C14H4Br10 (P-1): calculated and measured properties

### Volume
| source | value | notes |
|---|---|---|
| PET-OMat-S+D3(BJ) (machine-learned potential) | 17.25 Å³/atom | calculated |
| HSE06+D3 | 18.66 Å³/atom | calculated |
| r2SCAN+rVV10 | 17 Å³/atom | calculated |
| r2SCAN+D3(BJ) | 17.34 Å³/atom | calculated |
| rVV10 | 17.09 Å³/atom | calculated |
| lab | 17.65 Å³/atom | 273 K, diffraction |